Simulation summary

In3Ga2AlSb6 [#6] | SevenNet-0 (machine-learned potential) | formation enthalpy -0.1 eV per atom
rhombohedral LaOF [R-3m] | PBEsol+D3(BJ) | formation enthalpy -4.0 eV per atom; vs measured: formation enthalpy = -1211 kJ/mol (powder, 298 K, oxide melt drop solution calorimetry)
rutile-type zirconia | PBE | formation enthalpy -3.4 eV per atom; vs measured: ZrO2 (phase not stated): formation enthalpy = -1098 kJ/mol (298.15 K)
Zr3GeO8 [#121] | PBEsol | formation enthalpy -3.1 eV per atom
Ti2HfCN2 [#139] | PBEsol | formation enthalpy -1.5 eV per atom
SnBiSbTe4 [P2] | r2SCAN | formation enthalpy -0.1 eV per atom
CsK3Tl4O4 [#1] | PBEsol | formation enthalpy -1.0 eV per atom
BaCa2Sb2 [#164] | LDA | formation enthalpy -1.1 eV per atom
TlGaSeTe [#160], 2D slab, 1 ML | PBE+D3(BJ) | formation enthalpy -0.1 eV per atom
InAl2P3 [#44] | PBE (remark: doubtful: it includes the strain energy of another functional's geometry) | formation enthalpy -0.5 eV per atom
Ca2CuO2Br2 [#139] | RPBE (remark: doubtful: it includes the strain energy of another functional's geometry) | formation enthalpy -1.8 eV per atom
ScGaAl2O6 [#6] | revPBE (remark: doubtful: it includes the strain energy of another functional's geometry) | formation enthalpy -2.5 eV per atom
ZrTiRe4 [P63mc] | PBEsol | formation enthalpy -0.3 eV per atom
β-InGaO3 | MACE-MPA-0 (machine-learned potential) | formation enthalpy -1.9 eV per atom
MgCd2Zn3O6 [#8] | PBE+D4 (remark: doubtful: it includes the strain energy of another functional's geometry) | formation enthalpy -1.5 eV per atom
VW2NbO8 [Pmmm] | PBE (remark: doubtful: it includes the strain energy of another functional's geometry) | formation enthalpy -2.1 eV per atom
Ti2Zn5Rh [#139] | PBEsol | formation enthalpy -0.3 eV per atom
NaLaZr2O6 [#44] | SevenNet-0 (machine-learned potential) | formation enthalpy -3.2 eV per atom
GeSiO4 [#65] | PBE+D3(BJ) (remark: doubtful: it includes the strain energy of another functional's geometry) | formation enthalpy -2.2 eV per atom
Mo4Se3Te5 [#6] | r²SCAN+rVV10 (remark: doubtful: it includes the strain energy of another functional's geometry) | formation enthalpy -0.4 eV per atom
Sn2NBr, sheet | SevenNet-0 (machine-learned potential) (remark: doubtful: it relaxed to a cell whose proportions differ from the given one's by over 8%) | formation enthalpy -0.2 eV per atom
HfZr4Ta3S16 [#156] | PBE+D3(BJ) | formation enthalpy -1.4 eV per atom
PbSnSe3 [R3m], sheet, 1 layer | vdW-DF-cx (remark: doubtful: it includes the strain energy of another functional's geometry) | formation enthalpy -0.4 eV per atom
WMoTe4 [#6], 2D slab, 1 ML | PBE (remark: doubtful: it includes the strain energy of another functional's geometry) | formation enthalpy -0.2 eV per atom